Calculations on GST [Cm, #8] (-1.5% [001] uniaxial strain) with DFT-PBE yield a volume of 31.9 Å³ per atom.

Calculations on cubic SrVO3 [Pm-3m] (+0.5% biaxial strain in the (111) plane) with SevenNet-0 (machine-learned potential) yield a volume of 12.0 Å³ per atom. Experimentally, unstrained SrVO3 (Pm-3m) has a volume of 11.32 Å³/atom (diffraction).

Calculations on ordered CoGe0.25Si0.75 [R3, #146] with GFN1-xTB (tight binding) yield a volume of 11.6 Å³ per atom.

With DFT-PBEsol, we obtain for cesium platinum iodide [Fm-3m, #225] a volume of 39.9 Å³ per atom. In experiments on it, the volume is 38.59 Å³/atom (diffraction).

Calculations on Sr2HfTiO6 [P4/mmm, #123] (under an applied pressure of 3 GPa) with PET-MAD-S 1.6+D3(BJ) (machine-learned potential) yield a volume of 12.6 Å³ per atom.

Calculations on W3NbS6Se2 [P3m1, #156] with GFN1-xTB (tight binding) yield a volume of 17.2 Å³ per atom.

With DFT (LDA), we obtain for Ru5Mo3 [R32, #155] a volume of 14.1 Å³ per atom.

Calculations on InGa2BN4 [P3m1] with DFT-PBE yield a volume of 11.4 Å³ per atom.

Calculations on TaVO5 [I4mm, #107] (under an applied pressure of 5 GPa) with DFT-PBEsol yield a volume of 16.4 Å³ per atom. Experimentally, TaVO5 (Pnma) at ambient pressure has a volume of 16.19 Å³/atom (diffraction).

With GFN1-xTB (tight binding), we obtain for ordered Si0.5Sn0.5 [Pm-3m, #221] a volume of 17.2 Å³ per atom.

Calculations on PdPb2 [I4/mcm, #140] ((001) biaxial strain, ε = +1%) with DFT-PBEsol yield a volume of 23.1 Å³ per atom. When unstrained PdPb2 (I4/mcm) is measured, the volume is 22.95 Å³/atom (diffraction).

With SevenNet-l3i5+D3(BJ) (machine-learned potential), we obtain for InScO3 [Cm] a volume of 12.8 Å³ per atom.

Calculations on copper [Fm-3m, #225] with DFT-PBE yield a volume of 12.0 Å³ per atom. In experiments on it, the volume is 11.50 Å³/atom (diffraction).

Calculations on YSc2InN4 [I4/mmm] (+2.25% uniaxial strain along [100]) with PET-MAD-S 1.6 (machine-learned potential) yield a volume of 12.7 Å³ per atom.

With r²SCAN+D3(BJ), we obtain for Sb2Te3 [R-3m] a volume of 32.5 Å³ per atom. Experimentally, it has a volume of 31.24 Å³/atom (diffraction).

With PET-MAD-S 1.6 (machine-learned potential), we obtain for SiGe5N8 [Pm] a volume of 12.0 Å³ per atom.